Benchmark for UNi2 (P63/mmc)

Volume. Experiment gives 14.69 Å³/atom (diffraction). Calculations give 13.74 Å³/atom with GGA-PBEsol, 14.27 Å³/atom with r²SCAN, 14.46 Å³/atom with GGA-PBE and 14.35 Å³/atom with SevenNet-0 (machine-learned potential).

Lattice constant c. Experiment gives 8.253 Å (single crystal, single-crystal diffraction). Calculations give 8.128 Å with GGA-PBEsol.

Formation energy. Measurements give -113.7 kJ/mol, or -0.3927 eV/atom (formation enthalpy, 295 K, solution calorimetry in liquid aluminium). Calculations give -0.25 eV/atom with GGA-PBE, -0.22 eV/atom with GGA-PBEsol, -0.235 eV/atom with r²SCAN and -0.27 eV/atom with SevenNet-0 (machine-learned potential).